DFT results

I1 K3 P2 Pd1 [P21/m, No. 11] / HSE / calculated minimum direct energy gap: 1.95 eV
thallium indium sulfide (TlInS2) [R-3m, No. 166] / HSE / calculated minimum direct energy gap: 1.93 eV; vs observed: TlInS2 (layered, C2/c): smallest direct gap 2.58 eV (10 K, absorption and reflection spectroscopy)
lutetium oxysulphide (Lu2O2S) [P-3m1, No. 164] / HSE / calculated minimum direct energy gap: 4.26 eV; vs observed: band gap 4.48 eV (powder, diffuse reflectance)
CoPtF6 [R-3] / r²SCAN / calculated minimum direct energy gap: 1.45 eV
Lu1 O6 Sc3 [R3, No. 146] / HSE / calculated minimum direct energy gap: 6.30 eV / theoretical density: 5.57 g cm⁻³ / energy relative to competing phases: 48 meV/atom
Br5 Fe4 H3 O3 [P1, No. 1] / r²SCAN / calculated minimum direct energy gap: 0.90 eV
Cs2 K1 P1 [P63/mmc, No. 194] / r²SCAN / calculated minimum direct energy gap: 0.68 eV
Cs1 Na2 Sb3 Zn3 [P-6m2, No. 187] / HSEsol / calculated minimum direct energy gap: 1.10 eV / theoretical density: 4.62 g cm⁻³